Computed values

Formula, Symmetry, System, Functional, Result, experiment
Al2Sc3YN6, P3m1, -, GGA-PBE, lattice parameter a 3.155 Å; c lattice constant 15.33 Å, -
C1b MnNiSb, -, -, GGA-PBEsol, lattice parameter a 5.820 Å; ρ_calc 7.933 g/cm3; mean nearest-neighbour distance 2.520 Å; minimum interatomic distance 2.520 Å, "a = 5.93 Å (single crystal), density 7530 kg/m³, or 7.53 g/cm³ (C1_b half-Heusler)"
BiSnSbSe4, -, 2D sheet, r²SCAN, lattice parameter a 4.134 Å; distance between the outermost atomic planes 10.44 Å, -
CoHgPd2O4, C2/m, -, LDA, lattice parameter a 11.84 Å; unit cell dimension b 2.799 Å; c lattice constant 5.947 Å; ρ_calc 9.057 g/cm3; mean nearest-neighbour distance 1.918 Å; β (conventional cell) 93.20 deg, -
Ga4Ti5, P6_3/mcm, "Pb dopant on a Ga site (9-fold site), 1 in 16", r²SCAN, lattice parameter a 7.866 Å; c lattice constant 5.439 Å; avg. dopant–NN distance (9 neighbors) 2.932 Å; atomic volume change ΔΩ/Ω0 1.977 %, -
WNb2CN2, Amm2, -, GGA-PBEsol, lattice parameter a 2.848 Å; unit cell dimension b 2.935 Å; c lattice constant 15.21 Å, -
MoWSi4, Cmmm, -, GGA-PBE, lattice parameter a 4.559 Å; unit cell dimension b 7.870 Å; c lattice constant 4.559 Å; ρ_calc 7.960 g/cm3; mean nearest-neighbour distance 2.608 Å; minimum interatomic distance 2.598 Å, -
MoOSe, P2_13, -, GGA-PBEsol, lattice parameter a 5.562 Å, -
AlGa3In2Sb6, P3m1, -, LDA, lattice parameter a 4.374 Å; c lattice constant 21.42 Å, -
GaIn3Se4, P3m1, under -2% of biaxial strain in the (0001) plane, PBE+D3(BJ), lattice parameter a 3.883 Å; c lattice constant 16.73 Å, -
WZrS2Se2, P3m1, -, PBE+D3(BJ), lattice parameter a 3.392 Å; c lattice constant 12.37 Å, -
MoTiWS6, Cm, -, PBE+D3(BJ), lattice parameter a 14.97 Å; unit cell dimension b 3.190 Å; c lattice constant 6.956 Å; ρ_calc 5.517 g/cm3; mean nearest-neighbour distance 2.391 Å; β (conventional cell) 109.6 deg, -
VTaC, P3m1, -, GGA-PBE, lattice parameter a 3.025 Å; c lattice constant 4.743 Å, -
IrCoNiAl3, P4mm, "Ge substituting for Al (next to 6 Al, 4 Ir and 4 Ni), 8.33% Ge", GGA-PBEsol, lattice parameter a 2.916 Å; c lattice constant 8.624 Å; avg. dopant–NN distance (14 neighbors) 2.697 Å; atomic volume change ΔΩ/Ω0 0.289 %, -
VTaC2, R-3m, "Zr dopant on a Ta site, 1 in 7", GGA-PBEsol, lattice parameter a 3.058 Å; c lattice constant 14.80 Å; avg. dopant–NN distance (6 neighbors) 2.237 Å; atomic volume change ΔΩ/Ω0 1.001 %, -
SnWSe4, P-6m2, "Sb dopant on a Se site (next to 3 W), 6.25% Sb", rev-vdW-DF2, lattice parameter a 3.553 Å; c lattice constant 12.57 Å; avg. dopant–NN distance (3 neighbors) 2.804 Å; atomic volume change ΔΩ/Ω0 -1.083 %, -